Computed values

Nb4GeAs3 (space group C2)
functional: DFT (r2SCAN)
cell volume per atom: 17.7 Å^3/atom

KGeCl3 (space group P2_13)
functional: r²SCAN+rVV10
cell volume per atom: 31.5 Å^3/atom

CuHgSeBr (space group Pmma)
functional: r²SCAN+rVV10
cell volume per atom: 25.4 Å^3/atom
lab value: volume 25.45 Å³/atom (diffraction)

LiAgGa2S4 (space group I-4)
functional: HSEsol
cell volume per atom: 20.2 Å^3/atom